| Formula | Symmetry | Case | Functional | Remark | Electron effective mass [m_e] | measured |
|---|---|---|---|---|---|---|
| cubic SrSnO3 | Pm-3m | at 4 GPa | DFT-LDA | - | 0.21 | - |
| SnZr3Ba4O12 | P4/mmm | -1% biaxial strain parallel to (001) | GGA-PBEsol | - | 0.58 | - |
| Ba2SrTi3O9 | Amm2 | - | GGA-PBE | - | 0.79 | - |
| ordered ZnSe0.5Te0.5 | P3m1 | - | GGA-PBEsol | - | 0.09 | - |
| alpha-mercurous molybdate | - | +2.4% [001] uniaxial strain | DFT-LDA | - | 0.54 | - |
| selenium (Se) | P3121 | -2% [11-20] uniaxial strain | PBE+D3(BJ) | - | 0.09 | - |
| ordered Al0.5Sc0.25In0.25N | P2/m | +2.4% [001] uniaxial strain | GGA-PBEsol | - | 0.39 | - |
| ordered Mg0.25Cd0.25Zn0.5O | P3m1 | +2% [11-20] uniaxial strain | DFT-LDA | - | 0.15 | - |
| LuNbO4 | P-4m2 | - | PBE+rVV10L | doubtful | 0.62 | - |
| CaSn2ZnO4 | P4mm | - | PBE+D3(BJ) | doubtful | 0.79 | - |
| β-magnesium arsenide | - | -1% biaxial strain parallel to (10-10) | PBE+D3(BJ) | doubtful: the k-points may have missed a band edge, or a crossing of bands | 0.08 | - |
| ordered CdSe0.25Te0.75 | Pmm2 | -3% biaxial strain parallel to (100) | r2SCAN meta-GGA | - | 0.09 | - |
| Sb4Se3Te3 | Pmn21 | +1% biaxial strain in the (010) plane | PBE+D3 | - | 0.17 | - |
| ordered Sn0.2Si0.8C | I-4m2 | - | GFN1-xTB (tight binding) | - | 0.44 | - |
| PbSn5O6 | P4mm | - | rev-vdW-DF2 | - | 0.28 | - |
| AgAlSeS | I212121 | - | r2SCAN meta-GGA | - | 0.21 | - |
| TiSi3O8 | Cmmm | - | DFT-LDA | doubtful | 1.77 | - |
| ordered Hg0.25Zn0.75S | P3m1 | +0.75% biaxial strain parallel to (0001) | GGA-PBEsol | - | 0.11 | - |
| Pb2CrMoO8 | I-4m2 | - | GGA-PBE | doubtful | 1.33 | - |
| ordered TlCl0.5Br0.5 | P4/mmm | - | WC | doubtful | 0.22 | - |
| ordered AlSe0.5S0.5 | P-6m2 | - | PBE+D3(BJ) | - | 0.50 | - |
| ordered Hf0.25Zr0.75O2 | Amm2 | +1% [100] uniaxial strain | GGA-PBEsol | - | 0.79 | - |
| cubic strontium titanate | - | -1% biaxial strain parallel to (001) | GGA-PBE | - | 0.57 | SrTiO3 (Pm-3m): electron mass 1.5 mₑ (a cyclotron mass, at a low temperature, by quantum oscillations, on electron-doped single crystals) |
| h-boron nitride | P63/mmc | -3% [11-20] uniaxial strain | rev-vdW-DF2 | - | 0.52 | - |
| InScYN3 | C2/m | - | GLLB-SC | doubtful | 0.51 | - |
| ordered Mg0.5Zn0.5O | P3m1 | - | DFT-LDA | - | 0.27 | - |
| GeBi3SbTe7 | P3m1 | -1.2% biaxial strain parallel to (0001) | r2SCAN+rVV10 | - | 0.20 | - |
| HfZrO4 | P-4m2 | +1.6% biaxial strain in the (001) plane | r2SCAN meta-GGA | - | 0.81 | - |
| CsCdBr3 | P63/mmc | - | GGA-PBEsol | - | 0.31 | - |
| MgSiO3 | R32 | - | GGA-PBEsol | - | 0.38 | - |
| KBiTi2O6 | P4/mmm | on the lattice of KBiHf2O6 | GGA-PBEsol | doubtful | 0.78 | - |
| B4N3P | Amm2 | - | vdW-DF2 | - | 0.41 | - |